Calculated properties

| crystal | symmetry | system | method | remark | ionization potential [eV] | experiment |
|---|---|---|---|---|---|---|
| wurtzite InP | - | (10-10) facet, t_film = 14.5 Å | HSE03 | - | 5.4 | InP (F-43m): ionisation energy 5.7 eV (photoemission threshold) |
| matlockite-type SrFBr | - | (100) facet, t_film = 8.3 Å | rVV10 | - | 6.0 | - |
| HfZrO4 | - | slab cut parallel to the (001) plane, ~8 Å slab cut parallel to the {101} planes of the tetragonal parent structure | HSE06@PBE | - | 7.5 | - |
| orthorhombic InGaP2 | #31 | (100) facet, t_film = 8.0 Å | HSE06@PBE | - | 5.7 | - |
| wurtzite AlAs | P63mc | (11-20) surface, 8.0 Å film | PBE0@PBE | - | 6.3 | AlAs (F-43m): ionisation energy 6 eV |
| rhombohedral CdSnO3 | - | (11-20) facet, t_film = 5.5 Å | r2SCAN+D3(BJ) | - | 6.9 | - |
| α-MoO3 | - | two-dimensional structure, 1 monolayer | vdW-DF2 | - | 8.6 | MoO3 (Pnma): ionisation energy 9.5 eV |
| rhombohedral GaP | #166 | (0001) facet, t_film = 6.3 Å | LDA | - | 4.8 | GaP (F-43m): ionisation energy 5.86 eV |
| In5P2As2Sb | I-4m2 | (100) surface, 8.6 Å film | PBEsol | - | 4.7 | - |
| KYS2 | R-3m | (11-20) surface, 6.1 Å film | r2SCAN | - | 4.5 | - |
| Ta2O5 | Cmmm | (010) surface, 19.5 Å film | PBE0@PBE | - | 7.2 | - |
| trigonal CdHgTe2 | #156 | (11-20) facet, t_film = 6.9 Å | rSCAN | - | 5.6 | - |
| CsKH2F4 | I422 | (100) surface, 14.8 Å film | PBEsol | doubtful: the cells may differ in a second way, such as a distortion that only some of them made, so their differences needn't come from the stated change | 7.6 | - |
| wurtzite ZnO | - | (10-10) facet, t_film = 5.7 Å | r2SCAN | - | 6.0 | ionisation energy 8 eV ((10-10) face) |
| monoclinic BiSbSeTe2 | #6 | two-dimensional structure, 2L | HSE06@PBE | doubtful | 4.9 | - |
| Sb4Se5S | - | two-dimensional structure | HSE06@PBE | - | 5.5 | - |
| GeSi2C2Sn | Cm | (010) surface, 6.9 Å film | PBEsol | - | 4.8 | - |
| HfO2 | - | slab cut parallel to the (001) plane, around 8 angstroms thick, outermost hafnium swapped out for zirconium | RPBE | - | 4.9 | - |
| InTe | - | two-dimensional structure | LDA | - | 5.6 | - |
| In3PAsSb | Cm | (010) surface, 8.7 Å film | WC | - | 4.8 | - |
| monoclinic Pb7S6Se | #12 | (110) facet, t_film = 8.3 Å | HSE06@PBE | - | 5.1 | - |
| hexagonal GaN | - | (10-10) facet, t_film = 11.0 Å | RPBE | - | 5.5 | GaN (P63mc): ionisation energy 7.5 eV (p-type; sum of electron affinity and band gap) |
| rhombohedral BiSbSe2Te | #160 | two-dimensional structure, 1 monolayer | r2SCAN+D4 | - | 5.8 | - |
| trigonal Cd2SSe | #156 | (11-20) facet, t_film = 6.3 Å | PBEsol | - | 5.9 | - |